Computed values

We ran HSE06+D3 on CsCu2I3 in Cmcm, orthorhombic and found that its volume is 33 Å³/atom. Measurements on it find a volume of 35.30 Å³/atom (diffraction).

When potassium tetrasilicate wadeite is calculated with HSEsol, the volume is 12 Å³/atom. As measured, it has a volume of 12.00 Å³/atom (diffraction).

When strontium thiogallate (SrGa2S4) in Fddd, orthorhombic is calculated with AM05, the lattice constant a is 12.191 Å, the lattice constant b is 20.489 Å and the lattice constant c is 20.978 Å. In experiments on it, a = 12.222, b = 20.501, c = 20.843 Å (orthorhombic layered, single crystal, 293 K, Fddd setting, single-crystal XRD, on the paper's own axes).

When cotunnite-type barium hydride is calculated with HSE06+D3, the calculated band gap is 3.7 eV.

We ran r²SCANh on YAG (Y3Al5O12) in Ia-3d (remark: the highest of several) and found that its LO phonon at Γ is 867 cm⁻¹.

When olivine-type Mg2GeSe4 is calculated with RPBE, the calculated band gap is 1.5 eV. In the lab, it shows a band gap of 2.02 eV (orthorhombic, single crystal).

When yttrium barium copper oxide (Ba2YCu3O7) in Pmmm, orthorhombic is calculated with PBEsol, the spin moment of Cu is 0.00 μB.

When TlHgCl3 in Pnma, orthorhombic is calculated with PBE (remark: it relaxed far from the starting structure), the lattice constant a is 10.109 Å, the lattice constant b is 4.541 Å and the lattice constant c is 14.307 Å. In experiments on it, a = 9.16, b = 4.355, c = 14.04 Å (powder X-ray diffraction, on the paper's own axes).

We ran HSE06 on bertrandite (Be4Si2O7(OH)2) and found that its volume is 9 Å³/atom. In experiments on Be4Si2O7(OH)2 (Cmc21), the volume is 8.94 Å³/atom (diffraction).

We ran RPBE on Tl2CeP2S7 in P21/c, monoclinic (remark: it relaxed far from the starting structure) and found that its energy of formation is -0.7 eV/atom.

When α-quartz germanium dioxide is calculated with vdW-DF2, the lattice constant a is 5.096 Å and the lattice constant c is 5.838 Å. Measurements on GeO2 (P3121) find a = 4.972, c = 5.684 Å (trigonal, C8 type).

When hcp zinc in P63/mmc, hexagonal is calculated with vdW-DF2, Reuss's bound, as under hydrostatic pressure (remark: it relaxed far from the starting structure), the bulk modulus is 19 GPa. Experimentally, it has a bulk modulus of 58.84 GPa (298 K).

We ran r²SCAN+D4 on cubic Laves phase LaAl2 in Fd-3m and found that its lattice constant a is 8.106 Å. Experimentally, LaAl2 (Fd-3m) has a = 8.13 Å (MgCu2 type).

We ran optB88-vdW on half-Heusler ZrCoSb and found that its isotropic shear modulus is 76.4 GPa, its isotropic Young's modulus is 193 GPa, its isotropic Poisson's ratio is 0.265, its elastic constant C11 is 266 GPa, its elastic constant C12 is 72.4 GPa and its elastic constant C13 is 72.4 GPa. Experiment gives ZrCoSb (F-43m) a Young's modulus of 201 GPa.

We ran PBE0 on B1 magnesium sulfide and found that its calculated band gap is 4.5 eV.

When SrMgSnSe4 in Fdd2, orthorhombic is calculated with RPBE, the energy of formation is -1.1 eV/atom.